BaAg5 [P6/mmm, no. 191], (0001) biaxial strain, ε = -1.6% by PBEsol => atomic volume 21 Å^3/atom [measured: unstrained BaAg5 (P6/mmm): volume 21.94 Å³/atom (diffraction)]
NbSTe [P-6m2, no. 187] by PBE+D3(BJ) => atomic volume 21 Å^3/atom
EuCo2Si2 [I4/mmm, no. 139], biaxially strained by -3% in the (001) plane, cell otherwise fixed by LDA (VWN) (remark: doubtful) => DOS near EF (about ±0.2 eV) 0.853 states/eV per atom, spin polarization near the Fermi level 42.88 %
ScInO3 [C2/m, no. 12], in the ScGaO3 lattice by RPBE (remark: doubtful) => harmonic mean of the directional hole effective masses 1.094 m_0
In3P2As [C222_1, no. 20] by PBE => total energy with respect to the I-4m2-ordered phase -1.336 meV atom⁻¹
YCu4Al8 [I4/mmm, no. 139], biaxially strained by +2% in the (100) plane, cell otherwise fixed by PBE => DOS near EF (about ±0.4 eV) 0.292 states/eV per atom, energy difference ΔE with respect to the unstrained lattice 8.183 meV atom⁻¹
Ga2AlN2As [P3m1, no. 156] by WC (remark: doubtful: it includes the strain energy of another functional's geometry) => formation enthalpy -0.4 eV atom⁻¹
face-centered cubic copper by EAM (force field) => longitudinal wave velocity of the polycrystalline aggregate 4.753 km/s, polycrystalline shear wave velocity 2.317 km/s, Debye temperature from elastic wave velocities 340.2 K [measured: longitudinal speed of sound 5.01 km/s (298 K), transverse speed of sound 2.25 km/s (torsion wave in bar), Debye temperature 310 K (fcc, 298 K)]
Co8Si3Ge [Pm], no spin by PBE => a 4.915 Å, b-axis lattice constant 3.723 Å, unit cell dimension c 7.107 Å, density 8.025 g/cc, mean nearest-neighbour (NN) spacing 2.318 Å
CdPbO3 [R32, no. 155] by PBE (remark: doubtful) => DOS near EF (about ±0.2 eV) 0.086 states/eV per atom
MnFe2Ni [P4/mmm, no. 123], ε_[001] = +2%, uniaxial by LDA (remark: doubtful) => a 2.392 Å, unit cell dimension c 7.033 Å, density 9.296 g/cc, mean nearest-neighbour (NN) spacing 2.392 Å, d_min(Mn–first shell) 2.392 Å, maximum first-shell bond length around manganese 2.414 Å
Cu3Al5 [Pmm2, no. 25] by PBE+D3(BJ) => DOS near EF (about ±0.2 eV) 0.334 states/eV per atom
PdAuSn8 [C222], -1.6% biaxial strain in the (010) plane by rSCAN => atomic volume 24 Å^3/atom
gamma-Nb4N3 [I4/mmm, no. 139] by PBEsol => a 4.360 Å, unit cell dimension c 8.577 Å, density 8.427 g/cc, mean nearest-neighbour (NN) spacing 2.155 Å, d_min(Nb–first shell) 2.144 Å, maximum first-shell bond length around niobium 2.180 Å [measured: a = 4.386, c = 8.683 Å (γ); NbN0.75 (alloy, γ, I4/mmm): density 8.32 g/cm³ (pycnometric)]
Ga3As2Sb [I-4m2, no. 119] by PBE0 => calculated electronic band gap 1.2 eV
Mo4S3O5, sheet by r2SCAN (remark: doubtful) => electron affinity (EA) 4.6 eV
NbMo2HfS8 [P-6m2, no. 187] by PBE+D3(BJ) => formation enthalpy -1.1 eV atom⁻¹
ordered Ge0.4375Si0.5625 [Pm, no. 6], (010) biaxial strain, ε = +1.2% by PBEsol => maximum first-shell bond length around germanium 2.484 Å, out-of-plane strain ε⊥ for the (010) orientation -0.569 %
Ni11Ge2Te4 [P4mm, no. 99], (001) biaxial strain, ε = +1% by rVV10 => a 3.797 Å, unit cell dimension c 18.95 Å, density 7.911 g/cc, mean nearest-neighbour (NN) spacing 2.526 Å, d_min(Te–first shell) 2.527 Å, maximum first-shell bond length around tellurium 2.686 Å
ordered InP0.25As0.75 [I-42m, no. 121] by GFN1-xTB (tight binding) => elastic stiffness coefficient c44 20.05 GPa
Ti2HfCN2 [Imm2, no. 44] by PBEsol => formation enthalpy -1.6 eV atom⁻¹
BiSbSeTe2 [R3m, no. 160] by PBE (remark: doubtful: the gap is so narrow that the bands may be crossed or inverted) => calculated min. direct gap 0.127 eV
cubic tungsten(VI) oxide, (001) biaxial strain, ε = -0.5% by PBEsol => calculated electronic band gap 0.5 eV [measured: unstrained WO3 (P21/c): band gap 2.7 eV]
ordered W0.5Mo0.5STe [Cm, no. 8], biaxially strained by +1.5% in the (100) plane, cell otherwise fixed by LDA => harmonic mean of the directional hole effective masses 1.278 m_0, energy difference ΔE with respect to the unstrained lattice 5.719 meV atom⁻¹, average in-plane stress (tensile positive) 2.951 GPa
Pb6SnTe7 [R-3, no. 148] by PBE => bulk modulus B 39 GPa
LaNi2SnGe [I4mm] by r2SCAN => DOS near EF (about ±0.2 eV) 0.734 states/eV per atom
Sn5STe4 [I4/mmm] by PBE => atomic volume 31 Å^3/atom
InBNP [P3m1] by PBE+D3 => minimum optical phonon frequency ω_min at the Γ point (imaginary modes negative) 130.9 cm⁻¹
Li2MgPb [P6_3/mmc, no. 194], (10-10) biaxial strain, ε = +2.4% by RPBE+SOC => calculated electronic band gap 0.0 eV
HfVTiN3 [P3m1, no. 156] by PBEsol => DOS near EF (about ±0.2 eV) 0.477 states/eV per atom
half-Heusler ScPdSb by MACE-MPA-0 (machine-learned potential) (remark: without LO-TO splitting) => maximum zone-center phonon frequency (no LO-TO splitting) 200 cm⁻¹
GaAlN2 [P3m1], +1% biaxial strain in the (0001) plane by PBE => energy difference ΔE with respect to the unstrained lattice 2.947 meV atom⁻¹, average in-plane stress (tensile positive) 4.086 GPa